Simulation summary

When AlB5N6(100) surface (space group C2) (4.0 Å slab) is calculated with r2SCAN+rVV10 (remark: doubtful: it includes the strain energy of another functional's geometry), the surface energy σ is 2.9 J/m².
We ran mTASK on K2Pd3Te4(001) surface (space group Fmmm) (13.5 Å slab) and found that its CBM depth below vacuum is 2.2 eV.
We ran LDA on S substituting for Te (4-fold site) in Sc3Te4 (space group Pbam) (1 in 16) and found that its D(E) averaged from about 0.4 eV below to about 0.4 eV above EF is 0.436 states/eV per atom.
We ran PBEsol on the (11-20) surface of Hf2AlN (space group R-3m) (4.7 Å film) and found that its work function φ is 3.6 eV.
When Ir8Rh2Co(001) surface (space group C2/m) (11.6 Å slab) is calculated with r2SCAN+rVV10, the work function φ is 5.0 eV.
When neutral Sn on the Ca site in CaCuSn (space group Pnma) (periodic cell with 24 atoms) is calculated with PBEsol, the D(E) averaged from about 0.4 eV below to about 0.4 eV above EF is 0.434 states/eV per atom.
We ran HSE12s on Au incorporated on the Ni sublattice (11-fold site) in Ni6HfGe4 (space group P-6m2) (1/18 substitution) and found that its D(E) averaged from about 0.4 eV below to about 0.4 eV above EF is 0.347 states/eV per atom.
When a neutral N monovacancy (site 1 of 6) in InAl5N6 (space group P3m1) (48-atom cell, chemical potentials of the pure elements) is calculated with PBEsol, the E_f is 5.6 eV.
When the neutral N interstitial in Al (27-atom cell, chemical potentials of the pure elements) is calculated with r2SCAN (remark: doubtful), the E_f is -1.0 eV.
When aragonite CaCO3(001) surface (11.9 Å slab) is calculated with HSE06, the CBM depth below vacuum is 0.7 eV.
When HfTaNb2C4 (space group R3m) is calculated with SCAN+rVV10, the D(E) averaged from about 0.4 eV below to about 0.4 eV above EF is 0.299 states/eV per atom.
We ran rVV10 on an atomically thin sheet of MoSSe (space group Pmmn) (1L) and found that its calculated energy band gap is 1.5 eV. Experimentally, MoSSe (P3m1) has an optical gap of 1.68 eV (film, 1 layer, photoluminescence).
When AgCu3Al3(11-20) surface (space group R3m) (4.1 Å slab) is calculated with PBEsol (remark: doubtful: the cells may differ in a second way, such as a distortion that only some of them made, so their differences needn't come from the stated change), the surface energy σ is 1.3 J/m².
When a neutral Ca-on-Se antisite (next to 6 La) in CaLa3Se4 (space group Pm-3m) (32-atom cell) is calculated with MVS, the D(E) averaged from about 0.4 eV below to about 0.4 eV above EF is 0.461 states/eV per atom.
We ran LDA on the (100) surface of GaMoO4F (space group P4/nmm) (13.6 Å film) and found that its CBM depth below vacuum is 5.4 eV.
When N incorporated on the O sublattice (site 3 of 4) in β-Gd2Mo3O12 (space group P-421m) (1/24 substitution) is calculated with RS-DDH (remark: doubtful), the calculated largest energy gap near the Fermi level is 3.149 eV.
When a neutral Mn monovacancy (4-fold site) in Mn4SnO8 (space group C2/m) (26-atom cell, chemical potentials of the pure elements) is calculated with r2SCAN (remark: not the ground state), the E_f is 6.0 eV.
When Fr2AgAuCl6 (space group I4/mmm) is calculated with HISS, the electron band mass is 0.98 m₀.
When a neutral V vacancy in TiVSi4 (space group C2/m) (36-atom cell) is calculated with HSE06, the D(E) averaged from about 0.4 eV below to about 0.4 eV above EF is 0.254 states/eV per atom.
We ran PBEsol on Zn incorporated on the Al sublattice (8-fold site) in BaGa4Al3 (space group P4/mmm) (1/12 substitution) and found that its D(E) averaged from about 0.4 eV below to about 0.4 eV above EF is 0.286 states/eV per atom.
When UCu2P2 (space group P-3m1) is calculated with PBEsol+D3(BJ)-ATM, the total magnetic moment per atom is 0.4 Bohr magnetons per atom.
When Ba2IrO3 (space group Immm) is calculated with PBEsol, the volume per atom is 17 Å3/atom.
When the (10-10) surface of YAu2In (space group P63/mmc) (12.2 Å film) is calculated with LDA, the work function φ is 3.8 eV.
When tetragonal AgGaS2(110) surface (16.0 Å slab) is calculated with HSE06@PBE, the calculated energy band gap is 2.6 eV. As measured, bulk AgGaS2 (I-42d) has a band gap of 2.73 eV (direct).